DFT results

[r2SCAN+rVV10] Ba2Ge (space group Pnma, No. 62): density = 5.05 g/cm³, energy above competing phases = -67 meV/atom, cohesive energy = 3.50 eV/atom
[HSE] BaIr2As2 (space group P3221): calculated band gap = 0.34 eV
[a study of an altermagnet's splitting in HSE06 (with r2SCAN's k-mesh correction)] MnO4Pt (space group I41md, No. 109) (remark: from a coarse k-mesh): mean altermagnetic splitting in HSE06 = 0.078 eV
[HSE] AsKSSe (space group Cm, No. 8): calculated least direct gap = 1.01 eV
[G₀W₀@r2SCAN, before the exciton] Rb3Ca2Br7 (space group I4/mmm): calculated band gap by G0W0, before the exciton = 7.01 eV
[r²SCAN] MgN3SrV (space group P21, No. 4): net magnetic moment = 0.00 μB/atom
[r²SCAN] MgPt2U (space group Fm-3m, No. 225), no spin: volume = 18.8 Å³/atom
[GGA-PBE] EuMnSi (space group Pnma): density = 6.84 g/cm³, energy above competing phases = 124 meV/atom, cohesive energy = 3.79 eV/atom, states at Fermi level = 0.81 per eV per atom
[r2SCAN+rVV10] CdNa2Sb2Yb (space group Pmc21, No. 26): formation energy = -0.72 eV/atom
[r²SCAN] Sc2FeAlSi (space group C2/m): formation energy = -0.48 eV/atom
[r²SCAN] CeTh7 (space group Fm-3m, No. 225): shear modulus = 37.3 GPa, Young's modulus = 89 GPa
[r²SCAN] LiO3Os (space group R-3, No. 148): formation energy = -1.42 eV/atom
[GGA-PBE] Al4LaNi (space group Cmcm, No. 63): calculated band gap = 0.00 eV
[GGA-PBE] O3PbRb2 (space group Cmc21, No. 36): volume = 21.4 Å³/atom; vs observed: volume = 20.34 Å³/atom (diffraction)
[r2SCAN+U] Sr2VMoO6 (space group P21/c): density = 5.71 g/cm³, energy above competing phases = 8 meV/atom
[GGA-PBE] VS (space group Pnma): bulk modulus = 148 GPa
[r²SCAN] FeO3Tb (space group R3c, No. 161): volume = 11.6 Å³/atom; vs observed: FeO3Tb (Pnma): volume = 11.39 Å³/atom (diffraction)
[r²SCAN] InLa3 (space group Pmmn, No. 59): formation energy = -0.37 eV/atom
[r²SCAN] Be2Co3Nb3P (space group P-6, No. 174): shear modulus = 119 GPa, Young's modulus = 299 GPa
[r2SCAN+U] O6PaRb2Ta (space group Fm-3m, No. 225): net magnetic moment = 0.00 μB/atom
[r2SCAN+U] Li2CoCl4 (space group Cmmm): density = 2.67 g/cm³, energy above competing phases = 0 meV/atom
[r²SCAN] LaO6Sc3 (space group P63/m, No. 176): density = 4.51 g/cm³, energy above competing phases = 90 meV/atom, cohesive energy = 7.06 eV/atom
[anisotropic Eliashberg theory in PBEsol] NdSbTe (space group P4/nmm, No. 129): superconducting temperature by anisotropic Eliashberg theory = 0.0 K
[r2SCAN+rVV10] BrC8K (space group Pmmm, No. 47): net magnetic moment = 0.00 μB/atom
[r²SCAN] RhTl (space group P63/mmc, No. 194), no spin: calculated band gap = 0.00 eV
[GGA-PBE] LiMgPdSn (space group F-43m, No. 216): density = 6.15 g/cm³, energy above competing phases = -55 meV/atom, cohesive energy = 3.08 eV/atom, states at Fermi level = 0.28 per eV per atom
[r²SCAN] LuMn4Si2 (space group P42/mnm, No. 136): volume = 15.4 Å³/atom
[GW (G₀W₀@r2SCAN)] CdP2Si chalcopyrite, start: r²SCAN: calculated band gap = 2.17 eV; vs observed: band gap = 2.25 eV
[r2SCAN+U] CrF6MnNa (space group P321, No. 150): shear modulus = 27 GPa, Young's modulus = 73 GPa
[r²SCAN] AsOsSb (space group Pmn21, No. 31): shear modulus = 112 GPa, Young's modulus = 272 GPa
[r²SCAN] NSc2TiZn (space group P4/mmm, No. 123): shear modulus = 101 GPa, Young's modulus = 241 GPa
[r2SCAN+rVV10] Ba4P2Te (space group R-3m): net magnetic moment = 0.00 μB/atom